Simulation summary

1. Ba2FeTaO6 (Fm-3m): GGA-PBEsol volume 13.3 Å³/atom
2. tetragonal KLiSe (P4/nmm), uniaxial strain ε = +1.6% along [100]: PBE+D4 (remark: without LO-TO splitting) highest-frequency Γ mode without LO–TO splitting 365 1/cm
3. ZrHf4N5 (I4/m): GGA-PBEsol (remark: doubtful) density of states within about 0.2 eV of the Fermi energy 0.303 states/eV per atom
4. tetragonal FeCo2CSn (P4/mmm), [001], [110] shear strain component = +1.12%: GGA-PBE mean nearest-neighbour (NN) spacing 2.086 angstrom, min. Co–1NN distance 1.922 angstrom, maximum distance from Co to its first-shell neighbors 1.922 angstrom
5. orthorhombic ordered ZrGe0.5Si0.5Te4 (Pmmm): r2SCAN+rVV10 (remark: doubtful: it includes the strain energy of another functional's geometry) E_f -0.29 eV atom⁻¹
6. rhombohedral MnBi2Se2Te2 (R3m), under biaxial strain of +2% in the (0001) plane, other dimensions fixed: rev-vdW-DF2 highest spin moment of any atom 4.229 Bohr magnetons, strain energy per atom 6.688 meV/atom, ⟨σ_∥⟩ (tension positive) 1.853 GPa
7. monoclinic CsAuBr2Cl (Cm), under biaxial strain of +2% in the (100) plane: GGA-PBEsol hole effective mass m_h* harmonically averaged over directions 0.146 m0, strain energy per atom 1.931 meV/atom, ⟨σ_∥⟩ (tension positive) 0.509 GPa
8. In2GaAlO6 (R3), -0.75% biaxial strain in the (11-20) plane: GGA-PBEsol calculated lowest direct band-gap energy E_dir 2.183 eV
9. rhombohedral ordered InAs0.25Sb0.75 (R3m): PET-OMat-S (machine-learned potential) volume 34.8 Å³/atom
10. orthorhombic MgSiN2, under biaxial strain of +1% in the (010) plane: GGA-PBEsol (remark: without LO-TO splitting) highest-frequency Γ mode without LO–TO splitting 934 1/cm; vs lab value: unstrained MgSiN2 (wurtzite-derived orthorhombic, Pna21): highest zone-centre phonon = 1026 cm⁻¹ (powder, Raman)
11. orthorhombic WSi (Cmmm): GGA-PBEsol bulk modulus K 236 GPa
12. rhombohedral ordered Sc0.6In0.4N (R-3m): PET-OMAD-S+D3(BJ) (machine-learned potential) lowest zone-centre optic mode frequency (negative when imaginary) 98.08 1/cm
13. hexagonal Y2MnCoO6 (P-6m2): GGA-PBEsol (remark: not the ground state) lattice parameter along the a axis 3.507 angstrom, c lattice constant 11.28 angstrom, volumetric mass density 5.362 g/cm3, mean nearest-neighbour (NN) spacing 1.955 angstrom, min. O–1NN distance 1.836 angstrom, maximum distance from O to its first-shell neighbors 2.025 angstrom
14. monoclinic NaScAl4 (Pm): PET-MAD-S 1.6 (machine-learned potential) bulk modulus K 62 GPa
15. orthorhombic HfSn3O8 (Cmmm): LDA calculated lowest direct band-gap energy E_dir 1.793 eV
16. rocksalt NbC (Fm-3m): PET-OMat-S (machine-learned potential) (remark: without LO-TO splitting) highest-frequency Γ mode without LO–TO splitting 476 1/cm; vs lab value: zone-centre TO phonon = 17 THz (zone-centre optical mode, TO and LO not distinguished)
17. GaB7N4P4 (Pmm2), at 1 GPa: PBE+D3(BJ) maximum distance from B to its first-shell neighbors 1.775 angstrom, ΔV/V -2.830 %
18. bct Si (I4/mmm): r²SCAN lowest zone-centre optic mode frequency (negative when imaginary) 155.3 1/cm
19. trigonal VSiC2 (P3m1), lattice parameters set to WSiC2 values: AM05 density of states within about 0.2 eV of the Fermi energy 0.322 states/eV per atom
20. bcc Ta, under biaxial strain of -2% in the (001) plane: GGA-PBE density of states within about 0.2 eV of the Fermi energy 1.337 states/eV per atom, average Fermi velocity 5.911 10⁵ m/s, strain energy per atom 12.17 meV/atom, ⟨σ_∥⟩ (tension positive) -5.176 GPa
21. orthorhombic CrNbO4 (Cmcm): GGA-PBE (remark: not the ground state) net magnetization 0.50 μ_B/atom
22. orthorhombic YSc2AlN4 (Cmme): PET-OMAD-S (machine-learned potential) E_f -1.66 eV atom⁻¹
23. CuCrO2 (C2/m), -0.5% biaxial strain in the (001) plane: PET-OMat-S (machine-learned potential) (remark: doubtful) volume 11.4 Å³/atom; vs lab value: unstrained CuCrO2 (R-3m): volume = 10.91 Å³/atom (diffraction)
24. orthorhombic ordered Ba0.5Sr0.5TiO3 (Amm2), lattice parameters set to BaSrHf2O6 values: GGA-PBEsol mean nearest-neighbour (NN) spacing 2.051 angstrom, average of the 6 shortest interatomic distances from the Ti site 2.071 angstrom